Calculated properties

| Crystal | Space group | System | Method | Remark | Result | observed |
|---|---|---|---|---|---|---|
| In1 La1 Y2 | Pmm2 | - | DFT-HSE06 | - | density of states within about 0.2 eV of the Fermi level 1.009 states/eV per atom; mean Fermi velocity 2.825 10⁵ m/s | - |
| ordered Hf₁.₅Ti₀.₅CSi | P3m1 | - | DFT-PBEsol | - | energy of formation -0.85 eV/atom | - |
| D019 Fe₃Ga | - | -0.8% (101̄0) biaxial strain | PBEsol+DMFT | - | largest lasting moment of a d shell in the paramagnet 1.472 μB; largest instantaneous moment of a d shell 2.182 μB; mass enhancement of the quasiparticles 3.758 | - |
| Au7 Sn1 | Fm3̄m | - | MACE-MPA-0 (machine-learned potential) | - | bulk modulus 118 GPa | - |
| YCo2P2 | I4/mmm | - | r2SCAN+rVV10 | - | energy of formation -1.08 eV/atom | - |
| Sb1 Sn7 | I4̄2m | - | DFT (LDA) | - | energy of formation 0.06 eV/atom | - |
| GaAlS3 | R3c | - | revM06 | - | computed smallest direct gap 4.349 eV | - |
| Cs3SeO4H | P-43m | - | DFT-r2SCAN | - | hole mass (harmonic mean over directions) 0.655 m_e | - |
| ZrNbSb | I4/mmm | +2% biaxial strain in the (100) plane | DFT-PBEsol | without LO-TO splitting | top optical phonon 241 cm-1 | - |
| B1 O1 Ti4 | P2/m | - | MACE-MPA-0 (machine-learned potential) | - | volume 13.1 Å³/atom | - |
| cubic KTaO₃ | - | relaxed from P4mm | DFT-PBEsol | - | mean electronic relative permittivity 5.452; long-wavelength refractive index (mean over directions) 2.335; birefringence (extraordinary less ordinary index) 0.000 | electronic permittivity 4.592, refractive index 2.24 (cubic perovskite, at 633 nm, 298 K) |
| O2 Sr1 Ta1 | C2/m | - | DFT-PBEsol | - | volume 12.8 Å³/atom | - |
| Al6 Y1 Zr1 | P6̄m2 | - | DFT-PBEsol | - | volume 18.0 Å³/atom | - |
| ordered GeS₁.₅Se₀.₅ | Pm | +2% (100) biaxial strain | r2SCAN+rVV10 | - | longest distance from Ge to its first shell of neighbours 2.544 Å; strain normal to the (100) plane -1.496 % | - |
| La2NiP2 | I4/mmm | +3% biaxial strain in the (100) plane, other dimensions held | DFT-HSE06 | - | density of states within about 0.2 eV of the Fermi level 0.135 states/eV per atom; energy relative to the unstrained cell 19.84 meV/atom; mean in-plane stress, positive in tension 4.062 GPa | - |
| ordered Hf₀.₅Zr₀.₅RuP | P4̄m2 | - | SCAN+rVV10 | - | volume 17.3 Å³/atom | - |
| S8 Sn2 Ti1 W1 | C2/m | - | DFT-HSE06 | - | density of states within about 0.4 eV of the Fermi level 0.304 states/eV per atom | - |
| 2H-CuAlO₂ | - | -1.2% (112̄0) biaxial strain | DFT-r2SCAN | without LO-TO splitting | top optical phonon 880 cm-1 | unstrained CuAlO2 (delafossite, R-3m): highest zone-centre phonon 767 cm⁻¹ (powder, Raman spectroscopy) |
| Hf1 O1 Y3 | Pm3̄m | - | DFT-PBEsol | without LO-TO splitting | top optical phonon 339 cm-1 | - |
| fergusonite LaNbO₄ | C2/c | -1% (010) biaxial strain | DFT-r2SCAN | - | lattice constant a 7.326 Å; lattice constant b 11.66 Å; lattice constant c 5.188 Å; density 5.921 g/cm³; mean distance to the nearest neighbour 1.967 Å; shortest distance from O to its first shell of neighbours 1.850 Å | LaNbO4 (monoclinic fergusonite, C2/c): a = 5.558, b = 11.529, c = 5.201 Å (300 K, I2/a setting, powder XRD, on the paper's own axes); unstrained LaNbO4 (monoclinic, C2/c): density 5.906 g/cm³ (powder, X-ray density, XRD unit cell) |
| Cl1 Ir1 Te1 | P3m1 | - | DFT (LDA) | - | volume 22.1 Å³/atom | - |
| ordered Si₀.₅Ge₀.₅ | P3m1 | - | PET-OMAD-S (machine-learned potential) | without LO-TO splitting | top optical phonon 402 cm-1 | Si0.5Ge0.5 (diamond-type random alloy, Fd-3m): highest zone-centre phonon 490 cm⁻¹ (film, 300 K, Raman scattering) |
| Cr2 Mo1 Rh9 | P3̄m1 | - | DFT-r2SCAN | - | lowest optical phonon at the zone centre (negative if imaginary) 109.7 cm⁻¹ | - |
| Mg1 Pb2 S3 | P3̄m1 | - | DFT-PBEsol | without LO-TO splitting | top optical phonon 278 cm-1 | - |